First-principles data

In the lab, NaCrSe2 (R-3m) shows an ordered moment of 2.3 μB (for Cr, neutron diffraction). Within HSEsol, NaCrSe2 (space group R-3m) is found to have a maximum spin magnetic moment on a single atom of 3.249 μ_B.

In the lab, CrCl3 (R-3) shows an ordered moment of 2.86 μB (single crystal, for Cr, 5.5 K, single-crystal neutron diffraction). rhombohedral CrCl3 was studied in DFT (r2SCAN), where its maximum spin magnetic moment on a single atom equals 2.958 μ_B.

As(Se) in Bi2O2Se (space group I4/mmm) (substituted fraction x = 1/5) was studied in DFT (LDA), where its maximum spin magnetic moment on a single atom equals 0.515 μ_B.

a (110)-oriented GdVO4 surface (space group I4_1/amd) (5.1 Å thin film) was studied in LAK, where its maximum spin magnetic moment on a single atom equals 6.703 μ_B.